Computed values

TaNb2W3C5 (space group Cm), -2% biaxial strain in the (010) plane | DFT (r2SCAN) | volume: 11 Å³/atom
WHfO4 (space group Cmmm) | DFT (PBE) | density: 9.689 g/cm³ | mean distance to the nearest neighbour: 2.045 Å | lattice constant a: 6.821 Å | lattice constant b: 6.996 Å | lattice constant c: 3.062 Å | mean distance from the Hf site to its 6 nearest neighbours: 2.080 Å
tetragonal MnCoNi₆ intermetallic (space group P4/mmm, No. 123), biaxially strained by -1.6% in the (001) plane | DFT (PBEsol) | strain normal to the (001) plane: 1.732 %
rhombohedral PbSnS₂ (lead tin sulfide) (space group R3̄m, No. 166), in the PbSnSe₂ lattice | DFT (PBE) | lowest optical phonon at the zone centre (negative if imaginary): -96.48 cm⁻¹
monoclinic RbKH₄N₂ (space group Pm, No. 6), +1.5% axial strain in the [100] direction | GW (G0W0@PBEsol) | calculated smallest direct gap: 4.586 eV
orthorhombic tridymite (silica) (space group C222₁, No. 20), +1.5% axial strain in the [100] direction | HSE06@PBE | calculated band gap: 7.3 eV; vs observed: unstrained SiO2 (phase not stated): band gap = 9.0 eV (indirect)
trigonal Al₃As₂Sb (space group P3m1, No. 156), biaxially strained by +1% in the (101̄0) plane | GW (G0W0@PBE) | calculated band gap: 1.2 eV
ScGaN2 (space group P4/mmm) | hybrid DFT (HSE06) | calculated band gap: 0.7 eV
tetragonal Al₄PSbAs₂ (space group I4̄, No. 82), (001) plane strained biaxially by +2.4%, remaining dimensions unchanged | PBE0 | calculated smallest direct gap: 2.373 eV
RbO3Cl (space group P21/m), on the lattice of KO3Cl | HSE06@PBE | calculated band gap: 7.2 eV
cubic Mo₂Ni intermetallic (space group Fm3̄m, No. 225) | DFT (LDA) | density of states within about 0.2 eV of the Fermi level: 1.243 states/eV per atom
wurtzite indium phosphide | GW (G0W0@PBE) | calculated band gap: 1.1 eV; vs observed: InP (P63mc): band gap = 1.42 eV (nanostructure, 300 K, photoluminescence)
trigonal GeSi₄C₄Sn (space group P3m1, No. 156), external pressure of 6 GPa | rev-vdW-DF2 | lattice constant a: 3.055 Å | lattice constant c: 15.70 Å | density: 4.602 g/cm³ | mean distance to the nearest neighbour: 1.963 Å | shortest distance from Ge to its first shell of neighbours: 2.462 Å | longest distance from Ge to its first shell of neighbours: 2.462 Å
cubic perovskite cesium manganese fluoride | LDA+U | calculated band gap: 4.8 eV
RuCoSi4 (space group P4/mmm), at 16 GPa | DFT (PBE) | change in volume: -7.360 %
orthorhombic BaFe₂P₂I₂ (space group Immm, No. 71) | DFT (PBEsol) | volume: 26 Å³/atom
trigonal AuPdSn₂ intermetallic (space group P3̄m1, No. 164), in the AuInSn₂ lattice | DFT (PBEsol) | density of states within about 0.2 eV of the Fermi level: 0.464 states/eV per atom | mean Fermi velocity: 7.943 10⁵ m/s
Pd2GeSi (space group P21/m), +2.25% biaxial strain in the (010) plane | AM05 | calculated band gap: 0.0 eV
orthorhombic RuNiSi₂ (ruthenium nickel silicide) (space group Pmn2₁, No. 31) | DFT (PBE) | density: 6.894 g/cm³ | mean distance to the nearest neighbour: 2.353 Å | lattice constant a: 3.048 Å | lattice constant b: 5.463 Å | lattice constant c: 6.247 Å | mean distance from the Ru site to its 10 nearest neighbours: 2.596 Å
trigonal SnGe₅C₂ (space group P3m1, No. 156) | GFN1-xTB (tight binding) | volume: 20 Å³/atom
HfVTe₄ (hafnium vanadium telluride), nanosheet | DFT (PBEsol) | calculated band gap: 0.0 eV
monoclinic SnWO₅ (tin tungsten oxide) (space group Cc, No. 9), external pressure of 2 GPa | DFT (PBEsol) | volume: 12 Å³/atom
orthorhombic Li₈PbGeO₈ (space group Amm2, No. 38) | DFT (r2SCAN) (remark: doubtful) | hole mass (harmonic mean over directions): 1.373 m_e
monoclinic Ni₃Sn₂Bi₂ intermetallic (space group C2/m, No. 12), biaxially strained by +1.5% in the (001) plane | DFT (r2SCAN) | longest distance from Sn to its first shell of neighbours: 2.821 Å | strain normal to the (001) plane: -1.502 %